Simulation summary

LaCu2BiO2S2 (space group Cmm2); PBEsol; cell volume per atom: 16.0 Å³/atom
In2AlAs2Sb (space group P-3m1, No. 164), biaxially strained by -1.5% in the (0001) plane; r2SCAN; strain perpendicular to the (0001) plane: 1.437 %
Ni9ZnBi2 (space group P4/mmm, No. 123); PBEsol; elastic stiffness coefficient c13: 143.5 GPa; elastic stiffness coefficient c33: 225.6 GPa; elastic stiffness coefficient c44: 88.47 GPa; maximum spin magnetic moment on a single atom: 0.219 μB; ν (Hill average): 0.322; longitudinal acoustic velocity (polycrystalline average): 4.900 km s⁻¹
C4H6O2S2 (space group P-1), at 6 GPa; HSE06+D3; distance from O to its farthest first-shell neighbor: 1.233 angstrom; volume change: -21.65 %
HgGa2O2Se2 (space group P1, No. 1); SevenNet-l3i5 (machine-learned potential); compression modulus: 44 GPa
δ′-niobium mononitride, -1.5% [11-20] uniaxial strain; optB88-vdW; cell volume per atom: 10.8 Å³/atom [measured: unstrained NbN (P63/mmc): volume = 10.55 Å³/atom (diffraction)]
Zr5Tl (space group Amm2); PET-OMat-S (machine-learned potential); lowest zone-center optical phonon frequency (negative if imaginary): 49.13 cm^-1
cabriite (Pd2CuSn); PBEsol; cell volume per atom: 15.1 Å³/atom
InHO (space group P-1, No. 2); r²SCAN+D3(BJ); cell volume per atom: 14.9 Å³/atom
C10H8I2F2N2Pt (space group P-1, No. 2), under 0.5 GPa; r²SCAN+D3(BJ) (remark: doubtful); electron effective mass: 2.17 m0
Hf2Zr2S5Se3 (space group Pm), +3% shear strain between [100] and [010]; LDA; electron effective mass: 0.41 m0
Hf2Ir2Co2InGa (space group P-4m2, No. 115); PET-OMat-S (machine-learned potential); elastic stiffness coefficient c44: 91.47 GPa; ν (Hill average): 0.352; longitudinal acoustic velocity (polycrystalline average): 4.282 km s⁻¹; polycrystalline transverse sound velocity: 2.048 km s⁻¹; θ_D from the mean sound velocity: 273.5 K